PET-OMat-S (machine-learned potential) predicts that gahnite (zinc aluminate) (under uniaxial strain of +0.8% in the [001] direction) has a Tr(κL)/3 at room temperature of 21.67 W/(m·K), an in-plane (⊥ c) lattice thermal conductivity at room temperature of 21.88 W/(m·K), a κL,c(300 K) of 21.26 W/(m·K) and a direction-averaged lattice contribution to the thermal conductivity at room temperature with every element isotopically pure of 22.24 W/(m·K). In the lab, unstrained ZnAl2O4 (Fd-3m) shows a thermal conductivity of 27.3 W/(m K) (ceramic, 97.0% dense, xenon flash).
PET-MAD-S 1.6 (machine-learned potential) predicts that InP (indium(III) phosphide) has a Tr(κL)/3 at room temperature of 71.75 W/(m·K) and a direction-averaged lattice contribution to the thermal conductivity at room temperature with every element isotopically pure of 72.44 W/(m·K). Measurements on InP (F-43m) find a thermal conductivity of 0.7 W/(cm K) (zincblende, 300 K).
PET-MAD-S 1.6 (machine-learned potential) predicts that ZnSe (zinc(II) selenide) ((001) in-plane biaxial strain of -1.5%) has a Tr(κL)/3 at room temperature of 22.47 W/(m·K), an in-plane (⊥ c) lattice thermal conductivity at room temperature of 21.93 W/(m·K), a κL,c(300 K) of 23.55 W/(m·K) and a direction-averaged lattice contribution to the thermal conductivity at room temperature with every element isotopically pure of 23.88 W/(m·K). Experiment gives unstrained ZnSe (F-43m) a thermal conductivity of 19 W/(m K) (300 K) and a thermal conductivity of 18 W/(m K) (polycrystal, CVD). Experiment gives unstrained ZnSe (cubic, F-43m) a thermal conductivity of 18 W/(m K) (single crystal).
PBEsol gives zinc-blende SiGe ((001) in-plane biaxial strain of -1.6%) (remark: doubtful) a Tr(κL)/3 at room temperature of 103.3 W/(m·K), an in-plane (⊥ c) lattice thermal conductivity at room temperature of 100.2 W/(m·K), a κL,c(300 K) of 109.6 W/(m·K) and a direction-averaged lattice contribution to the thermal conductivity at room temperature with every element isotopically pure of 137.4 W/(m·K).